Relaxed structures from a DFT study of Co on Zr's site in ZrO2 (P42/nmc)

They can include metastable forms and reference structures, such as a clean host or a free molecule. Learned potentials proposed many of the starting structures, and made any amorphous part.

A periodic cell (CoO40Zr19, charge -1, atomic moments summing to 3.8 μB), relaxed in r2SCAN:
60
Lattice="3.6008 7.2017 -5.2272 3.6008 7.2017 5.2272 7.2017 -3.6008 -5.2272" pbc="T T T"
O 9.923 2.769 -8.111
O 8.106 4.474 -7.581
Zr 6.354 4.499 -6.547
Zr 9.985 4.501 -6.527
O 6.322 2.746 -5.506
O 9.882 2.655 -5.506
O 6.303 6.286 -5.53
O 9.881 6.348 -5.513
O 13.466 9.907 -5.488
O 8.047 0.894 -4.957
O 4.398 4.482 -4.957
O 8.152 4.505 -4.956
O 11.779 8.072 -4.959
O 8.05 8.117 -4.929
Zr 8.118 -0.904 -3.932
Zr 4.505 2.694 -3.923
Zr 8.107 2.698 -3.915
Zr 4.51 6.277 -3.912
Zr 8.086 6.299 -3.926
Zr 11.67 6.29 -3.923
Zr 8.095 9.924 -3.913
Zr 11.706 9.894 -3.925
O 6.3 6.027 -2.979
O 6.302 10.174 -2.987
O 6.338 -0.995 -2.883
O 2.682 2.646 -2.928
O 9.919 2.645 -2.887
O 6.294 2.761 -2.885
O 9.873 6.402 -2.884
O 9.882 9.828 -2.881
O 11.704 8.13 -2.355
O 4.527 0.899 -2.319
O 8.059 0.947 -2.333
O 4.443 4.467 -2.324
O 8.154 4.464 -2.334
O 4.649 8.088 -2.289
O 7.951 8.11 -2.285
O 8.166 11.733 -2.326
Zr 2.71 0.9 -1.317
Zr 6.31 0.936 -1.294
Zr 2.656 4.503 -1.323
Zr 9.904 4.458 -1.294
Zr 6.299 4.56 -1.325
Co 6.298 8.099 -1.277
Zr 9.82 8.099 -1.296
Zr 6.314 11.638 -1.326
O 2.697 2.715 -0.308
O 6.336 2.686 -0.259
O 9.921 6.247 -0.287
O 6.305 6.436 -0.339
O 6.314 9.764 -0.347
O 0.94 0.88 0.3
O 4.605 4.519 0.27
O 8.023 4.519 0.271
O 4.275 8.101 0.349
O 8.353 8.099 0.358
Zr 4.512 6.303 1.305
Zr 8.142 6.305 1.3
O 6.327 6.352 2.306
O 4.484 8.108 2.913

A periodic cell (CoO40Zr19, charge +1, atomic moments summing to 1.9 μB), relaxed in r2SCAN with forces of up to 0.21 eV/Å left:
60
Lattice="3.6008 7.2017 -5.2272 3.6008 7.2017 5.2272 7.2017 -3.6008 -5.2272" pbc="T T T"
O 9.955 2.817 -8.076
O 8.111 4.495 -7.577
Zr 6.359 4.452 -6.513
Zr 10.087 4.491 -6.543
O 6.29 6.296 -5.591
O 6.199 2.679 -5.453
O 10.01 2.718 -5.455
O 13.435 9.957 -5.465
O 9.948 6.25 -5.408
O 8.118 0.943 -4.978
O 4.366 4.493 -5.005
O 8.091 4.454 -4.98
O 11.814 8.052 -4.95
O 8.102 8.078 -4.899
Zr 4.497 6.28 -3.963
Zr 8.108 9.92 -3.963
Zr 8.192 -0.842 -3.935
Zr 4.497 2.736 -3.919
Zr 8.105 2.698 -3.871
Zr 8.018 6.237 -3.934
Zr 11.705 9.9 -3.929
Zr 11.589 6.339 -3.83
O 6.251 5.87 -3.071
O 6.356 10.33 -3.07
O 2.667 2.541 -3.015
O 9.923 2.616 -2.87
O 6.287 2.781 -2.869
O 6.426 -1.065 -2.812
O 9.783 6.462 -2.812
O 9.853 9.782 -2.847
O 4.382 4.38 -2.366
O 8.227 11.821 -2.367
O 4.61 0.853 -2.326
O 8.036 0.95 -2.341
O 8.174 4.452 -2.344
O 11.698 8.104 -2.35
O 4.853 8.12 -2.194
O 7.754 8.081 -2.193
Zr 2.705 0.899 -1.411
Zr 6.269 4.451 -1.405
Zr 6.34 11.753 -1.405
Zr 2.648 4.546 -1.287
Zr 9.72 8.109 -1.316
Zr 6.339 0.858 -1.214
Zr 9.871 4.541 -1.215
Co 6.301 8.101 -0.933
O 6.207 6.392 -0.54
O 6.393 9.807 -0.542
O 2.717 2.702 -0.364
O 6.375 2.644 -0.236
O 9.862 6.35 -0.179
O 4.637 4.503 0.222
O 0.903 0.92 0.327
O 7.993 4.548 0.276
O 4.66 8.143 0.276
O 7.943 8.058 0.278
Zr 4.512 6.261 1.304
Zr 8.222 6.261 1.397
O 6.341 6.459 2.212
O 4.4 8.149 2.903

A periodic cell (CoO40Zr19, charge +1, atomic moments summing to 3.8 μB), relaxed in r2SCAN with forces of up to 0.15 eV/Å left:
60
Lattice="3.6008 7.2017 -5.2272 3.6008 7.2017 5.2272 7.2017 -3.6008 -5.2272" pbc="T T T"
O 9.963 2.832 -8.071
O 10 6.109 -8.034
O 8.072 4.454 -7.614
Zr 6.328 4.455 -6.573
Zr 9.921 4.504 -6.448
O 6.303 6.241 -5.598
O 9.883 2.63 -5.449
O 6.323 2.764 -5.449
O 9.833 6.377 -5.44
O 13.454 9.93 -5.449
O 8.007 0.908 -5.006
O 4.325 4.414 -5.039
O 8.197 4.491 -5.006
O 11.831 8.039 -4.991
O 7.979 8.138 -4.822
Zr 8.146 -0.87 -3.95
Zr 4.48 6.18 -3.978
Zr 8.063 6.271 -3.951
Zr 8.126 10.016 -3.977
Zr 4.536 2.662 -3.904
Zr 8.105 2.699 -3.918
Zr 11.58 6.32 -3.858
Zr 11.707 9.9 -3.923
O 2.67 2.554 -3.038
O 6.271 5.961 -3.043
O 6.338 10.242 -3.043
O 9.898 2.608 -2.834
O 6.308 2.789 -2.838
O 9.811 6.487 -2.806
O 9.848 9.77 -2.845
O 8.035 0.927 -2.386
O 4.419 4.426 -2.403
O 8.173 4.474 -2.387
O 11.737 8.148 -2.388
O 8.188 11.778 -2.402
O 4.574 0.877 -2.26
O 4.757 8.137 -2.12
O 7.859 8.07 -2.139
Zr 6.297 4.51 -1.4
Zr 6.309 11.692 -1.398
Zr 2.706 0.899 -1.319
Zr 6.348 0.923 -1.258
Zr 2.679 4.542 -1.347
Zr 9.858 4.476 -1.258
Co 6.31 8.1 -1.293
Zr 9.888 8.096 -1.224
O 6.26 6.529 -0.505
O 6.348 9.67 -0.502
O 2.703 2.758 -0.37
O 6.359 2.671 -0.223
O 9.976 6.224 -0.211
O 4.68 4.582 0.189
O 7.978 4.56 0.237
O 1.03 0.861 0.419
O 4.178 8.132 0.416
O 8.409 8.066 0.4
Zr 4.469 6.332 1.327
Zr 8.231 6.28 1.369
O 6.336 6.445 2.188
O 4.436 8.122 2.979

A periodic cell (CoO40Zr19, charge +3, atomic moments summing to 1.9 μB), relaxed in r2SCAN with forces of up to 0.40 eV/Å left:
60
Lattice="3.6008 7.2017 -5.2272 3.6008 7.2017 5.2272 7.2017 -3.6008 -5.2272" pbc="T T T"
O 9.929 2.831 -8.13
O 7.981 4.381 -7.636
Zr 9.81 4.418 -6.56
Zr 6.244 4.44 -6.549
O 9.981 2.628 -5.491
O 9.945 6.284 -5.471
O 13.574 9.932 -5.493
O 6.372 2.729 -5.408
O 6.304 6.167 -5.413
O 8.242 4.415 -5.063
O 8.069 0.874 -4.993
O 11.778 8.12 -4.985
O 8.09 8.068 -4.912
Zr 4.4 6.204 -4.079
Zr 8.312 6.178 -4.097
Zr 4.623 2.607 -3.956
Zr 8.052 9.947 -4.022
Zr 8.11 -0.912 -3.904
Zr 8.125 2.654 -3.911
Zr 11.769 6.384 -3.861
Zr 11.617 9.877 -3.871
O 2.825 2.824 -2.985
O 6.327 10.15 -3.001
O 9.899 2.703 -2.855
O 6.599 6.794 -2.904
O 6.294 -1.062 -2.848
O 6.329 2.754 -2.793
O 9.856 6.57 -2.821
O 9.723 9.62 -2.786
O 8.104 4.619 -2.455
O 4.695 4.762 -2.48
O 8.156 11.752 -2.456
O 4.55 0.893 -2.352
O 8.046 0.896 -2.382
O 11.822 8.175 -2.359
O 7.083 7.845 -2.172
O 4.604 8.17 -2.116
Zr 2.869 4.51 -1.407
Zr 6.299 11.638 -1.39
Zr 2.716 0.836 -1.263
Zr 6.322 0.887 -1.282
Zr 6.38 4.424 -1.269
Zr 9.892 4.504 -1.318
Zr 10.078 8.074 -1.189
Co 5.821 8.064 -0.882
O 2.781 2.714 -0.38
O 6.139 9.751 -0.389
O 6.138 6.381 -0.327
O 6.345 2.665 -0.193
O 9.98 6.224 -0.214
O 4.593 4.474 0.146
O 7.964 11.571 0.137
O 8.021 4.527 0.215
O 8.259 8.066 0.203
O 1.059 0.876 0.369
O 4.477 8.11 0.388
Zr 4.508 6.225 1.305
Zr 8.14 6.317 1.303
O 6.317 6.393 2.343
O 4.498 8.259 2.954

A periodic cell (CoO40Zr19, charge +3, atomic moments summing to 3.8 μB), relaxed in r2SCAN with forces of up to 0.40 eV/Å left:
60
Lattice="3.6008 7.2017 -5.2272 3.6008 7.2017 5.2272 7.2017 -3.6008 -5.2272" pbc="T T T"
O 9.888 2.784 -8.145
O 7.971 4.366 -7.655
Zr 9.809 4.419 -6.606
Zr 6.236 4.456 -6.543
O 10.036 2.654 -5.507
O 13.591 9.954 -5.504
O 6.364 2.744 -5.411
O 6.332 6.168 -5.394
O 9.944 6.276 -5.435
O 4.388 4.419 -5.083
O 8.243 4.398 -5.077
O 8.075 0.876 -4.979
O 11.861 8.065 -4.983
O 8.083 8.06 -4.907
Zr 8.272 6.158 -4.114
Zr 4.593 2.621 -3.974
Zr 4.399 6.244 -4.044
Zr 8.033 9.953 -4.023
Zr 8.059 -0.933 -3.863
Zr 8.092 2.65 -3.899
Zr 11.583 9.853 -3.872
Zr 11.671 6.407 -3.779
O 2.786 2.852 -3.035
O 6.302 10.184 -3.026
O 9.899 2.679 -2.864
O 6.576 6.708 -2.863
O 6.239 -0.997 -2.818
O 6.311 2.757 -2.792
O 9.807 6.567 -2.781
O 9.71 9.597 -2.793
O 8.101 4.584 -2.466
O 4.689 4.771 -2.464
O 8.158 11.752 -2.467
O 8.033 0.912 -2.358
O 4.507 0.933 -2.347
O 11.792 8.15 -2.349
O 7.062 7.819 -2.22
O 4.533 8.156 -2.215
Zr 2.866 4.526 -1.415
Zr 6.302 11.701 -1.406
Zr 2.7 0.837 -1.251
Zr 6.276 0.864 -1.307
Zr 6.376 4.422 -1.258
Zr 9.867 4.506 -1.317
Zr 10.06 8.074 -1.141
Co 5.849 8.109 -0.911
O 6.432 9.688 -0.465
O 2.836 2.729 -0.416
O 6.363 2.636 -0.198
O 10.007 6.195 -0.193
O 6.229 6.402 -0.249
O 4.63 4.487 0.153
O 8.024 4.509 0.209
O 1.103 0.89 0.345
O 8.357 8.047 0.251
O 4.554 8.156 0.368
Zr 4.521 6.232 1.297
Zr 8.081 6.311 1.295
O 6.301 6.384 2.397
O 4.473 8.26 2.93

A periodic cell (CoO40Zr19, charge -3), relaxed in r2SCAN with forces of up to 0.20 eV/Å left:
60
Lattice="3.6008 7.2017 -5.2272 3.6008 7.2017 5.2272 7.2017 -3.6008 -5.2272" pbc="T T T"
O 9.899 2.6 -8.132
O 8.152 4.525 -7.537
Zr 6.337 4.498 -6.489
Zr 9.969 4.522 -6.504
O 6.425 2.679 -5.559
O 9.742 2.711 -5.565
O 9.859 6.321 -5.535
O 13.514 9.813 -5.498
O 6.311 6.341 -5.41
O 8.196 8.134 -5.048
O 8.132 0.851 -4.898
O 4.642 4.469 -4.894
O 8.046 4.543 -4.897
O 11.56 8.107 -4.913
Zr 8.097 -0.998 -3.946
Zr 4.416 2.655 -3.887
Zr 8.096 2.696 -3.908
Zr 4.528 6.308 -3.904
Zr 11.718 6.252 -3.93
Zr 8.093 6.376 -3.933
Zr 8.069 9.871 -3.914
Zr 11.696 9.894 -3.894
O 6.324 -0.807 -2.892
O 6.268 2.597 -2.931
O 9.915 2.835 -2.939
O 9.874 6.224 -2.889
O 9.891 10.049 -2.911
O 6.312 6.225 -2.771
O 6.282 9.996 -2.781
O 2.665 2.711 -2.75
Co 6.3 8.11 -2.557
O 4.445 8.078 -2.472
O 8.155 8.141 -2.466
O 4.449 0.909 -2.348
O 8.155 1.013 -2.268
O 8.039 4.422 -2.274
O 4.493 4.47 -2.268
O 11.64 8.111 -2.311
O 8.093 11.777 -2.259
Zr 2.692 0.893 -1.273
Zr 6.312 0.966 -1.337
Zr 9.882 4.416 -1.339
Zr 2.652 4.495 -1.264
Zr 9.832 8.057 -1.269
Zr 6.281 4.615 -1.224
Zr 6.31 11.575 -1.214
O 6.269 2.781 -0.271
O 9.956 6.263 -0.308
O 2.673 2.651 -0.189
O 6.307 6.185 -0.007
O 6.278 9.988 -0.021
O 0.798 0.844 0.176
O 4.326 4.521 0.334
O 8.236 4.483 0.312
O 4.276 8.078 0.335
O 8.314 8.095 0.34
Zr 8.072 6.317 1.312
Zr 4.572 6.319 1.351
O 6.325 6.301 2.483
O 4.544 8.107 2.875

A periodic cell (CoO40Zr19, charge -3, atomic moments summing to 2 μB), relaxed in r2SCAN with forces of up to 0.20 eV/Å left:
60
Lattice="3.6008 7.2017 -5.2272 3.6008 7.2017 5.2272 7.2017 -3.6008 -5.2272" pbc="T T T"
O 9.892 2.581 -8.142
O 8.188 4.534 -7.565
Zr 10.014 4.519 -6.579
Zr 6.382 4.509 -6.504
O 6.393 2.668 -5.568
O 9.791 2.729 -5.572
O 9.862 6.317 -5.561
O 6.331 6.355 -5.501
O 13.534 9.84 -5.518
O 8.111 8.133 -5.036
O 8.167 0.866 -4.912
O 4.646 4.499 -4.95
O 8.023 4.528 -4.911
O 11.527 8.126 -4.92
Zr 8.147 -0.975 -3.928
Zr 4.436 2.724 -3.926
Zr 8.108 2.698 -3.937
Zr 4.528 6.318 -3.899
Zr 11.696 6.307 -3.942
Zr 8.075 6.374 -3.934
Zr 8.094 9.882 -3.905
Zr 11.709 9.899 -3.928
O 6.261 2.672 -2.952
O 9.952 2.723 -2.953
O 6.315 6.08 -2.954
O 6.306 10.123 -2.955
O 6.335 -0.78 -2.927
O 9.88 6.169 -2.926
O 9.923 10.029 -2.914
O 2.658 2.745 -2.845
O 4.455 8.082 -2.493
O 8.174 8.12 -2.508
O 4.469 0.929 -2.389
O 8.106 1.036 -2.287
O 4.454 4.448 -2.324
O 8.109 4.355 -2.29
O 11.625 8.068 -2.335
O 8.163 11.763 -2.326
Zr 6.272 4.525 -1.37
Zr 6.348 11.678 -1.374
Zr 2.709 0.899 -1.341
Zr 6.295 0.949 -1.338
Zr 9.918 4.447 -1.339
Zr 2.633 4.491 -1.277
Zr 9.799 8.079 -1.346
Co 6.286 8.102 -0.408
O 2.666 2.645 -0.276
O 6.259 2.759 -0.291
O 9.926 6.28 -0.331
O 6.33 6.118 -0.179
O 6.267 10.087 -0.179
O 0.884 0.867 0.198
O 4.35 4.504 0.28
O 8.258 4.471 0.3
O 4.354 8.087 0.27
O 8.225 8.11 0.265
Zr 4.585 6.274 1.306
Zr 8.124 6.289 1.284
O 6.359 6.256 2.383
O 4.546 8.069 2.841

A periodic cell (CoO40Zr19, charge -2, atomic moments summing to 2.9 μB), relaxed in r2SCAN with forces of up to 0.15 eV/Å left:
60
Lattice="3.6008 7.2017 -5.2272 3.6008 7.2017 5.2272 7.2017 -3.6008 -5.2272" pbc="T T T"
O 9.91 2.72 -8.121
O 8.12 4.489 -7.563
Zr 10.007 4.512 -6.561
Zr 6.356 4.502 -6.521
O 6.336 2.713 -5.53
O 9.871 2.685 -5.529
O 6.308 6.31 -5.51
O 9.886 6.337 -5.545
O 13.495 9.884 -5.501
O 8.089 8.115 -4.967
O 8.11 0.887 -4.928
O 4.479 4.493 -4.933
O 8.097 4.512 -4.928
O 11.715 8.096 -4.944
Zr 8.118 -0.924 -3.916
Zr 4.482 2.691 -3.932
Zr 8.103 2.698 -3.916
Zr 4.514 6.307 -3.899
Zr 8.09 6.32 -3.915
Zr 11.706 6.284 -3.95
Zr 8.091 9.891 -3.899
Zr 11.705 9.898 -3.918
O 6.317 -0.933 -2.913
O 2.683 2.671 -2.886
O 6.289 2.71 -2.909
O 9.919 2.691 -2.91
O 6.302 6.072 -2.949
O 9.893 6.333 -2.913
O 9.898 9.882 -2.893
O 6.304 10.127 -2.948
O 4.58 8.094 -2.372
O 8.028 8.107 -2.371
O 4.505 0.902 -2.34
O 8.083 0.943 -2.308
O 4.453 4.469 -2.299
O 8.127 4.462 -2.309
O 11.689 8.116 -2.336
O 8.154 11.733 -2.3
Zr 2.704 0.899 -1.321
Zr 6.302 0.947 -1.311
Zr 2.65 4.497 -1.295
Zr 9.908 4.451 -1.31
Zr 6.286 4.585 -1.298
Co 6.304 8.096 -1.285
Zr 9.803 8.088 -1.333
Zr 6.322 11.614 -1.295
O 2.698 2.689 -0.284
O 6.315 2.715 -0.273
O 9.926 6.262 -0.317
O 6.309 6.36 -0.257
O 6.3 9.842 -0.254
O 0.915 0.882 0.26
O 4.525 4.505 0.294
O 8.092 4.502 0.283
O 4.305 8.098 0.318
O 8.302 8.102 0.319
Zr 4.524 6.305 1.295
Zr 8.104 6.313 1.278
O 6.323 6.329 2.341
O 4.502 8.099 2.888

A periodic cell (CoO40Zr19, atomic moments summing to 1 μB), relaxed in r2SCAN:
60
Lattice="3.6008 7.2017 -5.2272 3.6008 7.2017 5.2272 7.2017 -3.6008 -5.2272" pbc="T T T"
O 9.953 2.816 -8.098
O 8.104 4.482 -7.568
Zr 10.085 4.494 -6.58
Zr 6.352 4.475 -6.509
O 6.297 6.311 -5.561
O 6.209 2.673 -5.482
O 10.001 2.725 -5.481
O 9.971 6.254 -5.469
O 13.469 9.928 -5.481
O 8.129 0.937 -4.963
O 4.429 4.516 -4.99
O 8.082 4.462 -4.964
O 8.113 8.074 -4.912
O 11.763 8.093 -4.944
Zr 8.171 -0.844 -3.928
Zr 4.483 2.745 -3.944
Zr 8.104 2.699 -3.874
Zr 8.037 6.241 -3.927
Zr 4.52 6.295 -3.94
Zr 11.654 6.334 -3.899
Zr 8.084 9.903 -3.941
Zr 11.705 9.9 -3.912
O 2.677 2.594 -2.955
O 6.275 5.905 -3.039
O 6.331 10.295 -3.038
O 6.383 -1.065 -2.877
O 9.924 2.624 -2.888
O 6.284 2.775 -2.889
O 9.825 6.462 -2.877
O 9.854 9.782 -2.871
O 4.395 4.419 -2.359
O 8.212 11.783 -2.36
O 4.582 0.859 -2.34
O 8.033 0.942 -2.332
O 8.176 4.46 -2.334
O 11.705 8.119 -2.342
O 4.836 8.101 -2.196
O 7.77 8.1 -2.198
Zr 2.705 0.899 -1.395
Zr 6.271 4.493 -1.379
Zr 9.72 8.107 -1.354
Zr 6.337 11.708 -1.378
Zr 2.654 4.524 -1.282
Zr 6.317 0.892 -1.234
Zr 9.893 4.507 -1.233
Co 6.301 8.1 -0.928
O 6.266 6.33 -0.408
O 6.339 9.869 -0.407
O 2.711 2.687 -0.334
O 6.341 2.671 -0.253
O 9.841 6.347 -0.241
O 4.575 4.481 0.237
O 0.891 0.923 0.318
O 8.045 4.507 0.282
O 4.678 8.116 0.27
O 7.929 8.084 0.269
Zr 4.525 6.251 1.283
Zr 8.158 6.266 1.328
O 6.33 6.405 2.272
O 4.427 8.142 2.891

A periodic cell (CoO40Zr19, atomic moments summing to 2.9 μB), relaxed in r2SCAN with forces of up to 0.22 eV/Å left:
60
Lattice="3.6008 7.2017 -5.2272 3.6008 7.2017 5.2272 7.2017 -3.6008 -5.2272" pbc="T T T"
O 9.933 2.769 -8.078
O 8.13 4.498 -7.568
Zr 6.381 4.466 -6.52
Zr 10.085 4.489 -6.549
O 6.282 6.302 -5.588
O 6.251 2.697 -5.463
O 9.956 2.699 -5.463
O 13.439 9.951 -5.467
O 9.925 6.275 -5.433
O 8.124 0.919 -4.951
O 4.354 4.485 -4.971
O 8.085 4.479 -4.952
O 8.096 8.085 -4.931
O 11.807 8.052 -4.94
Zr 8.176 -0.876 -3.919
Zr 4.514 2.724 -3.909
Zr 8.104 2.699 -3.892
Zr 4.494 6.299 -3.94
Zr 8.033 6.274 -3.918
Zr 11.595 6.306 -3.862
Zr 8.111 9.899 -3.942
Zr 11.705 9.9 -3.928
O 6.257 5.887 -3.069
O 6.35 10.313 -3.068
O 2.664 2.561 -3.019
O 9.917 2.618 -2.866
O 6.291 2.78 -2.868
O 9.876 9.832 -2.852
O 6.396 -1.004 -2.819
O 9.815 6.4 -2.82
O 4.585 0.88 -2.322
O 8.046 0.959 -2.323
O 4.392 4.383 -2.33
O 8.164 4.444 -2.324
O 4.741 8.096 -2.273
O 7.872 8.104 -2.279
O 11.679 8.104 -2.341
O 8.216 11.82 -2.33
Zr 2.706 0.899 -1.394
Zr 6.269 4.462 -1.388
Zr 6.34 11.74 -1.387
Zr 2.626 4.532 -1.293
Zr 9.723 8.111 -1.325
Zr 6.329 0.867 -1.236
Zr 9.88 4.532 -1.236
Co 6.304 8.1 -0.965
O 6.253 6.412 -0.536
O 6.347 9.787 -0.537
O 2.725 2.697 -0.361
O 6.371 2.649 -0.239
O 9.884 6.328 -0.204
O 0.908 0.913 0.301
O 4.649 4.512 0.256
O 8.001 4.549 0.287
O 4.505 8.115 0.305
O 8.091 8.084 0.3
Zr 4.494 6.273 1.317
Zr 8.216 6.292 1.366
O 6.344 6.438 2.208
O 4.425 8.121 2.91

A periodic cell (CoO40Zr19, atomic moments summing to 4.7 μB), relaxed in r2SCAN with forces of up to 0.19 eV/Å left:
60
Lattice="3.6008 7.2017 -5.2272 3.6008 7.2017 5.2272 7.2017 -3.6008 -5.2272" pbc="T T T"
O 9.946 2.812 -8.097
O 8.081 4.456 -7.598
Zr 6.333 4.485 -6.565
Zr 9.948 4.5 -6.494
O 6.303 6.263 -5.552
O 9.875 2.637 -5.484
O 6.334 2.761 -5.484
O 9.86 6.364 -5.49
O 13.465 9.912 -5.471
O 8.013 0.897 -4.981
O 4.365 4.447 -4.995
O 8.193 4.501 -4.981
O 11.802 8.062 -4.974
O 8.022 8.128 -4.886
Zr 8.121 -0.892 -3.94
Zr 4.52 2.679 -3.909
Zr 8.103 2.698 -3.924
Zr 4.504 6.227 -3.942
Zr 8.088 6.287 -3.939
Zr 11.638 6.302 -3.901
Zr 11.705 9.899 -3.916
Zr 8.102 9.972 -3.943
O 2.679 2.619 -2.958
O 6.296 6.003 -2.999
O 6.311 10.199 -2.999
O 6.355 -1.059 -2.858
O 9.906 2.608 -2.86
O 6.302 2.789 -2.861
O 9.854 6.459 -2.859
O 9.862 9.788 -2.869
O 8.038 0.928 -2.357
O 4.439 4.463 -2.361
O 8.172 4.474 -2.359
O 11.728 8.147 -2.371
O 8.169 11.739 -2.362
O 4.544 0.894 -2.295
O 4.716 8.108 -2.238
O 7.892 8.095 -2.235
Zr 6.308 4.548 -1.355
Zr 6.301 11.653 -1.354
Zr 2.704 0.9 -1.309
Zr 6.319 0.94 -1.272
Zr 2.674 4.513 -1.339
Zr 9.89 4.459 -1.272
Co 6.304 8.1 -1.302
Zr 9.861 8.101 -1.266
O 6.299 6.498 -0.377
O 6.309 9.701 -0.377
O 2.704 2.737 -0.325
O 9.949 6.235 -0.263
O 6.345 2.687 -0.243
O 4.639 4.551 0.233
O 0.982 0.869 0.34
O 8.004 4.537 0.253
O 4.211 8.112 0.377
O 8.395 8.088 0.378
Zr 4.487 6.319 1.318
Zr 8.171 6.295 1.326
O 6.327 6.381 2.27
O 4.463 8.107 2.932

A periodic cell (CoO40Zr19, charge +2, atomic moments summing to 2.9 μB), relaxed in r2SCAN with forces of up to 0.63 eV/Å left:
60
Lattice="3.6008 7.2017 -5.2272 3.6008 7.2017 5.2272 7.2017 -3.6008 -5.2272" pbc="T T T"
O 9.884 2.789 -8.156
O 7.977 4.376 -7.634
Zr 9.816 4.431 -6.593
Zr 6.248 4.481 -6.519
O 9.967 2.651 -5.508
O 9.917 6.29 -5.503
O 13.625 9.914 -5.512
O 6.379 2.734 -5.439
O 6.326 6.205 -5.429
O 8.056 0.87 -4.977
O 4.43 4.423 -5.034
O 8.222 4.431 -5.047
O 11.779 8.113 -4.979
O 8.081 8.082 -4.899
Zr 8.296 6.192 -4.077
Zr 4.584 2.612 -3.993
Zr 4.428 6.271 -4.016
Zr 8.019 9.968 -4.008
Zr 8.075 -0.932 -3.887
Zr 8.113 2.661 -3.905
Zr 11.792 6.382 -3.871
Zr 11.57 9.86 -3.863
O 6.291 10.18 -2.993
O 6.259 -0.998 -2.862
O 9.914 2.701 -2.878
O 2.819 2.835 -2.945
O 6.562 6.626 -2.885
O 6.305 2.774 -2.822
O 9.878 6.551 -2.844
O 9.716 9.588 -2.815
O 4.521 0.92 -2.351
O 8.04 0.929 -2.355
O 8.14 4.564 -2.437
O 4.673 4.791 -2.418
O 11.813 8.156 -2.352
O 8.155 11.732 -2.427
O 4.518 8.121 -2.268
O 7.056 7.8 -2.2
Zr 2.863 4.525 -1.392
Zr 2.718 0.856 -1.254
Zr 6.293 0.899 -1.294
Zr 6.393 4.471 -1.274
Zr 9.923 4.462 -1.322
Zr 6.301 11.607 -1.345
Zr 10.073 8.061 -1.183
Co 5.813 8.028 -0.965
O 2.804 2.733 -0.361
O 6.255 9.758 -0.32
O 6.33 2.687 -0.216
O 9.991 6.201 -0.241
O 6.254 6.379 -0.225
O 4.596 4.51 0.181
O 8.053 4.496 0.222
O 8.356 8.058 0.243
O 1.057 0.897 0.305
O 4.471 8.121 0.321
Zr 4.518 6.254 1.325
Zr 8.095 6.306 1.278
O 6.314 6.369 2.386
O 4.516 8.227 2.894

A periodic cell (CoO40Zr19, charge +5, atomic moments summing to 3.6 μB), relaxed in r2SCAN with forces of up to 0.38 eV/Å left:
60
Lattice="3.6008 7.2017 -5.2272 3.6008 7.2017 5.2272 7.2017 -3.6008 -5.2272" pbc="T T T"
O 9.965 2.873 -8.106
O 10.081 5.949 -8.025
O 7.975 4.414 -7.65
Zr 9.717 4.429 -6.552
Zr 6.186 4.451 -6.574
O 13.462 9.928 -5.566
O 10.055 2.72 -5.479
O 6.196 2.659 -5.375
O 6.212 6.182 -5.387
O 9.907 6.199 -5.36
O 8.136 0.971 -5.142
O 8.11 4.427 -5.102
O 11.803 8.019 -5.081
O 7.989 8.06 -4.776
Zr 4.278 6.2 -4.231
Zr 8.113 -0.794 -4.061
Zr 8.217 6.209 -4.016
Zr 8.021 9.958 -3.97
Zr 8.078 2.679 -3.944
Zr 11.761 6.305 -3.868
Zr 11.656 9.819 -3.944
Zr 4.638 2.825 -3.822
O 6.238 10.083 -2.999
O 2.799 2.733 -2.918
O 9.847 2.729 -2.889
O 5.944 6.897 -2.936
O 9.904 6.477 -2.805
O 9.795 9.733 -2.818
O 6.349 2.744 -2.725
O 7.994 0.901 -2.513
O 4.647 4.648 -2.537
O 8.012 4.73 -2.455
O 11.826 8.161 -2.465
O 8.087 11.737 -2.507
O 4.607 0.692 -2.189
O 5.41 7.79 -2.13
O 7.857 8.077 -1.823
Zr 6.234 11.718 -1.514
Zr 2.837 4.541 -1.379
Zr 10.061 8.148 -1.351
Zr 2.711 0.827 -1.293
Zr 9.851 4.618 -1.303
Zr 6.383 0.816 -1.242
Zr 6.354 4.385 -1.215
Co 6.591 8.066 -0.629
O 6.294 9.798 -0.466
O 2.741 2.723 -0.356
O 6.499 6.29 -0.266
O 6.332 2.599 -0.166
O 9.775 6.421 -0.168
O 4.6 4.505 0.128
O 7.89 11.569 0.058
O 0.844 0.941 0.237
O 8.101 4.43 0.217
O 4.854 8.101 0.237
O 7.768 8.115 0.678
Zr 4.504 6.292 1.307
Zr 8.143 6.156 1.413
O 6.276 6.302 2.418
O 4.46 8.167 2.843

A periodic cell (CoO40Zr19, charge +4, atomic moments summing to 2.7 μB), relaxed in r2SCAN with forces of up to 0.46 eV/Å left:
60
Lattice="3.6008 7.2017 -5.2272 3.6008 7.2017 5.2272 7.2017 -3.6008 -5.2272" pbc="T T T"
O 9.948 2.887 -8.129
O 10.105 5.913 -8.053
O 7.973 4.43 -7.66
Zr 9.71 4.43 -6.57
Zr 6.186 4.496 -6.584
O 13.473 9.907 -5.578
O 10.085 2.721 -5.514
O 6.185 2.669 -5.415
O 6.268 6.236 -5.401
O 9.933 6.178 -5.377
O 8.126 0.988 -5.123
O 8.111 4.418 -5.109
O 11.762 8.032 -5.052
O 8.072 8.074 -4.761
Zr 4.294 6.259 -4.214
Zr 8.109 -0.784 -4.059
Zr 8.234 6.204 -4.033
Zr 8.002 2.692 -3.902
Zr 4.541 2.879 -3.943
Zr 11.812 6.273 -3.905
Zr 11.657 9.83 -3.947
Zr 8.009 9.956 -3.937
O 5.992 6.935 -2.966
O 6.214 10.045 -2.96
O 9.806 2.771 -2.908
O 2.812 2.68 -2.829
O 6.254 2.699 -2.759
O 9.911 6.448 -2.823
O 9.815 9.748 -2.838
O 7.987 0.905 -2.484
O 4.616 4.675 -2.537
O 7.97 4.706 -2.48
O 11.844 8.144 -2.458
O 8.05 11.71 -2.492
O 4.59 0.532 -2.14
O 5.428 7.793 -2.126
O 7.883 8.141 -1.809
Zr 2.832 4.532 -1.363
Zr 10.063 8.143 -1.368
Zr 6.219 11.61 -1.435
Zr 2.706 0.85 -1.309
Zr 9.833 4.594 -1.318
Zr 6.35 0.833 -1.23
Zr 6.313 4.386 -1.236
Co 6.619 8.055 -0.637
O 2.743 2.723 -0.308
O 6.56 6.264 -0.291
O 6.376 9.874 -0.279
O 6.33 2.624 -0.184
O 9.777 6.421 -0.189
O 7.999 11.697 0.049
O 4.591 4.5 0.147
O 0.839 0.959 0.211
O 8.124 4.415 0.194
O 4.889 8.061 0.239
O 7.78 8.113 0.693
Zr 4.441 6.293 1.322
Zr 8.129 6.159 1.396
O 6.236 6.267 2.391
O 4.461 8.147 2.83
